Simulation summary

* monoclinic MgCd2BeSe4 (Pm, monoclinic): DFT (PBEsol) orientationally averaged effective hole mass (harmonic average) 0.339 mₑ, polycrystalline shear modulus in the Voigt-Reuss-Hill approximation 18.75 GPa, E_VRH 50.40 GPa, Poisson's ratio from the Hill-averaged bulk and shear moduli 0.344, longitudinal sound speed in the polycrystalline material 4.029 km s⁻¹
* rhombohedral BaSrZnGa (R3m, rhombohedral): WC density of states within about 0.2 eV of the Fermi energy 1.079 states/eV per atom, ⟨v_F⟩ 2.267 10⁵ m/s
* monoclinic ordered Ga0.75Al0.25As0.25Sb0.5P0.25 (Pm, monoclinic): DFT-LDA atomic volume 24 Å³ per atom
* triclinic Bi2In2S5O (P1, triclinic): MACE-MPA-0 (machine-learned potential) polycrystalline shear modulus in the Voigt-Reuss-Hill approximation 14.77 GPa, E_VRH 40.21 GPa, ω_max(Γ) of the simulation cell 445.7 cm-1, excess enthalpy over a mechanical mixture of R-3 BiInO3 and R-3 BiInS3 30.36 meV/atom, Poisson's ratio from the Hill-averaged bulk and shear moduli 0.361, longitudinal sound speed in the polycrystalline material 3.441 km s⁻¹
* monoclinic ordered Sn2Te0.5S2.5 (Cm, monoclinic): r2SCAN+rVV10 enthalpy of formation -0.5 eV/atom
* L12 TiPd3, (001) in-plane biaxial strain of +1%: r2SCAN-L density of states within about 0.2 eV of the Fermi energy 0.649 states/eV per atom, ⟨v_F⟩ 1.985 10⁵ m/s, E_strain 2.266 meV/atom, average in-plane stress (tensile positive) 2.335 GPa
* monoclinic ordered Hf0.5Ti0.5O2 (P21/m, monoclinic): r2SCAN meta-GGA theoretical direct band gap 4.140 eV
* cubic Zn2Si (Fm-3m, cubic): HISS (remark: doubtful) density of states within about 0.4 eV of the Fermi energy 0.145 states/eV per atom
* monoclinic CoNi3Mn2 (P2/m, monoclinic), with the lattice vectors of CoNi3Al2: DFT (PBEsol) mean nearest-neighbour distance 2.458 Å, ⟨d_NN⟩ (Mn site, 11-fold coordination) 2.501 Å
* rhombohedral CaMgS2O8 (R-3, rhombohedral): PET-MAD-S 1.6+D3(BJ) (machine-learned potential) incompressibility 78 GPa
* rhombohedral K2LiP (R3m, rhombohedral): HSE06 hybrid DFT (remark: doubtful: it relaxed to a cell whose proportions differ from the given one's by over 8%) theoretical direct band gap 0.644 eV, orientationally averaged effective hole mass (harmonic average) 0.486 mₑ
* alpha-Ga2O3: G0W0+BSE 589 nm refractive index with excitonic contributions included 1.994 [expt.: Ga2O3 (R-3c): refractive index = 2.01 (film, 269 nm, at 633 nm, spectroscopic ellipsometry)]
* In2Ga4NP4As (P1), +1% biaxial strain in the (100) plane: r2SCAN meta-GGA theoretical direct band gap 0.520 eV
* CuAuSn (F-43m): r2SCAN meta-GGA incompressibility 100 GPa
* monoclinic CaCdZnTe2Se (C2, monoclinic): PET-OMat-S+D3(BJ) (machine-learned potential) atomic volume 33 Å³ per atom
* orthorhombic WHfSi2 (Imm2, orthorhombic): DFT (PBEsol) incompressibility 175 GPa
* ZrTi2N (C2/m): PBEsol+DMFT largest long-lived d-shell local moment in the paramagnetic state 0.073 μB, largest instantaneous d-electron local moment 1.573 μB, quasiparticle mass renormalisation 1.117
* rhombohedral CaPdAuZn (R3m, rhombohedral): r2SCAN meta-GGA resistivity ρ at 300 K 11 μΩ cm
* trigonal HfZr2S2Se4 (P3m1, trigonal), (0001) in-plane biaxial strain of -0.75%: r2SCAN+D3(BJ) E_strain 1.309 meV/atom, average in-plane stress (tensile positive) -1.162 GPa
* tetragonal ordered In0.25Ga0.75Sb (I-42m, tetragonal): r2SCAN meta-GGA (remark: doubtful: the gap is so narrow that the bands may be inverted) orientationally averaged effective hole mass (harmonic average) 0.039 mₑ
* MgYNi2P2 (P-3m1): r2SCAN meta-GGA enthalpy of formation -1.0 eV/atom
* tetragonal Mg3GeSe4 (I-42m, tetragonal), with the lattice vectors of Mg3SnSe4: r2SCAN meta-GGA (remark: without LO-TO splitting) ω_max(Γ) 268 cm-1
* Ca3PbF8 (Pm-3m), +1.6% biaxial strain in the (001) plane: DFT (PBEsol) (remark: without LO-TO splitting) ω_max(Γ) 381 cm-1
* LaCu4In (Cmmm): DFT (PBEsol) softest optical mode frequency at q = 0 (negative if unstable) 69.68 cm-1, λ 0.384, 300 K electron mean free path 5.973 nm